Simulation summary

According to PET-OMat-S (machine-learned potential), Mg2Zn2Si4P3N5 in P1, #1 (+1% strain applied along the [100] axis) has an E(ε) − E(0) of 1.045 meV/atom and a uniaxial stress σ (positive in tension) of 2.455 GPa.
According to DFT (PBEsol), Rb6BiAs in P4/mmm (at 3 GPa) (remark: doubtful) has a direction-averaged hole mass mh (harmonic mean) of 0.839 m0.
According to DFT (PBE), AlN in Fm-3m has a bulk modulus B of 251 GPa. Experimentally, AlN (Fm-3m) has a bulk modulus of 221 GPa (rocksalt).
According to DFT (PBE), GaN (same cell size and shape as NbN) has an average nearest-neighbor distance of 1.963 Å and an average nearest-neighbor distance at the 4-coordinate Ga site of 2.054 Å.
According to r2SCAN meta-GGA, HgMn5O8 in F-43m, #216 has a total magnetic moment per atom of 1.50 μB per atom.
At the HSE06@PBE level, HfPtS4 in P2/m, #10 (+1.5% isotropic strain within the (100) plane) shows a calculated smallest direct gap of 1.856 eV.
At the DFT (PBEsol) level, Hf3Ti2N5 in R-3m (-1.5% biaxial strain in the (0001) plane) shows a lattice parameter a of 3.061 Å, a c lattice constant of 38.32 Å, a mass per unit volume of 11.23 g cm⁻³, an average nearest-neighbor distance of 2.171 Å, a distance from nitrogen to the closest atom in its first coordination shell of 2.121 Å and a longest N–neighbour distance in the first coordination sphere of 2.222 Å.
At the r2SCAN meta-GGA level, ordered GeSe0.5Te0.5 in Cm, #8 (+0.75% strain applied along the [010] axis) shows a longest Te–neighbour distance in the first coordination sphere of 3.412 Å and a mean ε_trans of -0.311 %.
According to DFT (PBE), MgZn2O3 in P3m1, #156 (under an applied pressure of 16 GPa) has a calculated smallest direct gap of 1.422 eV. Experimentally, MgZn2O3 (alloy, P63mc) has a band gap of 3.99 eV (film, optical transmission).
According to DFT-LDA, a sheet of NiCoSeTe (remark: doubtful: it relaxed to a cell whose proportions differ from the given one's by over 8%) has a ΔHf of 0.04 eV atom⁻¹.
At the DFT (PBE) level, RhCo in R-3m, #166 shows a mass per unit volume of 10.48 g cm⁻³, an average nearest-neighbor distance of 2.611 Å, a lattice parameter a of 2.643 Å, a c lattice constant of 12.71 Å and a shortest distance between rhodium and a neighbouring atom of 2.611 Å.
According to PBE+U, Na3PdMnO4 in Cmcm has a largest atomic spin magnetic moment of 3.790 μ_B.
According to PET-OMat-S (machine-learned potential), Pt2Ni2GeSi3 in Pm (+0.8% biaxial strain in the (001) plane) has a mean atomic volume of 14.2 A^3/atom.
According to DFT (PBE), orthorhombic NiGe in Pnma has a mean atomic volume of 13.7 A^3/atom. As measured, it has a volume of 13.40 Å³/atom (diffraction).
According to revTPSS, HfSn3O6 in P4/mmm (at 6 GPa) has a calculated VBM–CBM gap of 1.75 eV.
According to DFT (PBE), ordered Cs0.5Rb0.5Au in P4/mmm, #123 has a direction-averaged hole mass mh (harmonic mean) of 0.214 m0, a G_VRH of 6.71 GPa, a Hill Young's modulus EH of 16.78 GPa, a c11 of 20.54 GPa and a c12 of 6.53 GPa.